First-principles data

1. Mn4FePtNi4 (space group #99): r²SCAN shear sound speed (polycrystalline) 2.911 km s⁻¹, elastic-constant Debye temperature T_D 415.0 K
2. Ga5InP4Sb2 (space group #25): TM (remark: doubtful: it includes the strain energy of another functional's geometry) formation energy from the elements -0.20 eV per atom
3. PdCo4Ag (space group #216): r²SCAN mass density 9.725 g/cm3, average distance from each atom to its closest neighbor 2.520 Å, a 6.749 Å, average distance from the Co site to its 6 nearest neighbors 2.386 Å
4. Ti2Co4AlIr (space group #123): r²SCAN mass density 9.433 g/cm3, average distance from each atom to its closest neighbor 2.506 Å, a 3.788 Å, cell parameter along the c axis 6.756 Å, average distance from the Al site to its 12 nearest neighbors 2.541 Å
5. CaMg2Co (space group #63), on the lattice of CaMg2Ir: PBEsol+DMFT largest screened d-shell local moment in the paramagnetic phase 0.436 μB, maximum instantaneous local moment of a d shell 1.298 μB, mass enhancement m*/m 1.605
6. In2B2Al3Sb7 (space group #160): r²SCAN volume 27.8 Å³/atom
7. V3PdCu (space group #107), +1.5% biaxial strain in the (001) plane: vdW-DF2 DOS within ~0.2 eV of E_F 0.890 states/eV per atom
8. Mo2FeB2 (space group #127): GGA-PBEsol DOS within ~0.2 eV of E_F 0.527 states/eV per atom, spin polarization around the Fermi energy -37.41 %, maximum atom-resolved spin moment 1.600 μB
9. CaSc2O4 (space group #62), +4.5% uniaxial strain along [010]: rigid-ion Morse (force field) volume 12.1 Å³/atom [measured: unstrained CaSc2O4 (Pnma): volume = 11.80 Å³/atom (diffraction)]
10. Zr2C (space group P-3m1): MN12-SX DOS within ~0.2 eV of E_F 0.419 states/eV per atom, average v_F 4.369 10⁵ m/s
11. Cl (space group #61), at 8 GPa: r2SCAN+rVV10 computed bandgap 1.73 eV
12. MgAg2SiS2TeSe (space group #9): HSE strong-absorption edge at α = 10 × 10⁴ cm⁻¹ 2.082 eV, reflectivity R(λ = 589 nm) 23.61 %, refractive index at a wavelength of 589 nm 2.795, k at 589 nm 0.483, refractive index at a wavelength of 193 nm 2.220, k at 193 nm 1.412
13. GeAsSe (space group Pnna): r2SCAN-L (remark: doubtful: it includes the strain energy of another functional's geometry) formation energy from the elements -0.19 eV per atom
14. ICl3 (space group #2): LDA orientationally averaged effective hole mass (harmonic average) 2.324 m₀
15. Y2Zr2Se7 (space group #12): optPBE-vdW orientationally averaged effective hole mass (harmonic average) 0.541 m₀
16. HfZrSn2Se8 (space group P-1): rev-vdW-DF2 (remark: doubtful: it includes the strain energy of another functional's geometry) formation energy from the elements -0.77 eV per atom